Relaxed structures from a DFT study of Na on Ca's site in CaF2 (Fm-3m)

They can include metastable forms and reference structures, such as a clean host or a free molecule. Learned potentials proposed many of the starting structures, and made any amorphous part.

A periodic cell (Ca19F40Na, charge +1, net moment 2 μB), relaxed in HSE06 with forces of up to 0.12 eV/Å left:
60
Lattice="-2.7192 5.4383 8.1575 8.1575 5.4383 2.7192 -8.1575 5.4383 -2.7192" pbc="T T T"
F -6.485 6.79 -1.36
F -4.022 4.137 -1.298
F -4.566 6.822 -1.319
Ca -2.638 2.672 -0.005
Ca -0.044 5.451 -0.006
Ca -2.882 8.063 0.042
Ca -5.451 5.212 0.165
F -1.336 9.543 0.992
F 1.353 4.03 1.298
F -4.113 6.7 1.346
F -6.813 6.76 1.295
F -1.367 4.12 1.361
F 1.342 6.729 1.378
F -1.399 6.849 1.36
F 4.038 6.835 1.361
F -4.053 9.483 1.362
F -4.05 3.993 1.5
F 1.387 9.46 1.473
Ca 2.737 5.424 2.717
Ca -5.463 8.148 2.702
Ca 0.067 8.073 2.743
Ca -2.694 10.94 2.682
Ca -0.024 2.781 2.756
Ca -2.717 5.424 2.77
F -1.341 9.518 3.844
F -4.107 6.798 4.022
F -9.5 9.513 4.049
F -4.057 9.51 4.038
F -1.37 4.076 4.082
F 1.368 4.068 4.065
F -1.342 6.776 4.065
F 1.407 6.756 4.132
F 4.133 6.772 4.059
F 6.958 6.829 4.118
F -6.787 9.512 4.082
F -4.021 12.218 4.078
F -1.362 12.262 4.105
F 1.339 9.429 4.174
Ca -2.722 8.136 5.394
Ca -5.395 10.787 5.37
Ca -0.021 10.91 5.389
Ca -0.009 5.439 5.483
Ca 2.748 8.112 5.517
Ca -2.676 13.586 5.476
F -4.101 6.822 6.715
F -1.278 6.923 6.739
F -1.381 9.596 6.674
F -4.05 9.529 6.779
F 1.383 9.605 6.761
F -1.439 12.244 6.832
F -4.321 12.272 6.774
F 1.297 12.277 6.772
F 1.421 6.823 6.898
F 4.065 9.518 7.046
F -4.067 14.962 7.204
Ca -0.003 8.327 7.97
Na -2.555 5.582 8.065
Ca 2.667 10.993 8.153
Ca -0.054 13.644 8.174
F 1.409 9.492 9.476
